First-principles data

| formula | symmetry | system | functional | remark | magnetization M [μ_B/atom] | observed |
|---|---|---|---|---|---|---|
| MnI₂ | - | two-dimensional structure | PBEsol | not the ground state | 1.67 | - |
| Mn₂AlB₂ MAB phase | - | -1.2% uniaxial deformation along [100] | PBE | - | 0.16 | - |
| MnFePt₆ | Fm-3m | - | r2SCAN | - | 1.20 | - |
| FeCl₂ | C2/m | - | PBE+D2 | not the ground state | 0.00 | FeCl2 (R-3m): saturation moment per atom = 1.467 μB (single crystal, in a saturating field, 4.2 K, saturation magnetisation above the metamagnetic transition) |
| Mn2P2S3Te3 | - | sheet, +4% biaxial strain in its plane | PBEsol | - | 0.86 | - |
| YMn₃Si₂ | P6/mmm | - | PBE | - | 0.81 | - |
| TmAu | Pm-3m | at the lattice parameters of TmHg | PBE | - | 0.65 | - |
| tetrataenite (NiFe) | - | ε_biax = +2% in the (001) plane | PBEsol | - | 1.62 | unstrained NiFe (alloy, Fm-3m): saturation moment per atom = 1.64 μB (magnetic induction) |
| TiVO₄ | I-4m2 | (110) in-plane biaxial strain of +2.25%, no out-of-plane cell relaxation | PBE | - | 0.17 | - |
| NaBa₃Ru₂O₉ | P6₃/mmc | - | PBE | not the ground state | 0.33 | - |
| Mg₂FeNbO₆ | P2₁/m | - | PBE+U | - | 0.00 | - |
| layered perovskite Sr2RuO4 | I4/mmm | +2% uniaxial strain along [100], other dimensions held | PBE | - | 0.08 | - |
| Ca₂VTeO₆ | C2/m | - | PBE | - | 0.10 | - |
| TiPtSe₂Te₂ | P-3m1 | external pressure of 1 GPa | rev-vdW-DF2 | - | 0.05 | - |
| VO₂ | P4₂nm | - | PBEsol+U | not the ground state; doubtful: the cell isn't fully relaxed | 0.00 | - |
| C14 HfFe₂ | P6₃/mmc | under uniaxial strain of +2.25% in the [0001] direction, other dimensions fixed | PBE | - | 1.04 | unstrained HfFe2 (Fd-3m): saturation moment per atom = 1.12 μB (4.2 K, saturation magnetization) |
| Na₂CuF₄ | P2₁/c | under uniaxial strain of +3% in the [010] direction, other dimensions fixed | SCAN | - | 0.14 | - |
| Sr2TiMnO6 | Fm-3m | +5.4% shear strain between [001] and [110] | PBE | - | 0.30 | - |
| FePd3Ni3Al | P-4m2 | - | PBE | - | 0.64 | - |
| Mn | Im-3m | - | r2SCAN | not the ground state; doubtful | 1.15 | - |
| L12 TiCo₃ | - | - | PBE | - | 0.68 | - |
| RbNiCl₃ | P6₃/mmc | (0001) in-plane biaxial strain of -2.25%, no out-of-plane cell relaxation | B3LYP | - | 0.40 | - |
| AlInMnNi | P4/mmm | ε_biax = +1% in the (001) plane | LDA | - | 0.54 | - |
| Pb₃SnRu₂O₉ | P4/mmm | (100) in-plane biaxial strain of +2%, no out-of-plane cell relaxation | PBEsol | - | 0.26 | - |
| SrYFe₄O₇ | C2 | - | r2SCAN | - | 0.00 | - |
| CoAuAg₂ | Pmm2 | - | PBE | - | 0.46 | - |
| Fe₃RhN | Pm-3m | (111) in-plane biaxial strain of +1.6%, no out-of-plane cell relaxation | r2SCAN | - | 1.95 | unstrained Fe3RhN (Pm-3m): saturation moment per atom = 1.66 μB (powder, saturation magnetisation) |
| ThCr2Si2-type LaCo₂P₂ | - | antiferromagnetic order between adjacent (001) planes | PBE | - | 0.00 | LaCo2P2 (I4/mmm): net moment = 0.184 μB/atom (at 2 K, from Arrott plots of the magnetisation, on a single crystal) |
| CsCoSi₃O₈ | C2 | - | r2SCAN | - | 0.00 | - |
| H₁₂CrAs₄Cl₂I | C2/m | - | PBE0 | - | 0.15 | - |
| Fe₇CoMnNi₅ | P4mm | - | r2SCAN | - | 1.94 | - |
| IrNi | P4/mmm | at the lattice parameters of CoNi | r2SCAN | - | 0.00 | - |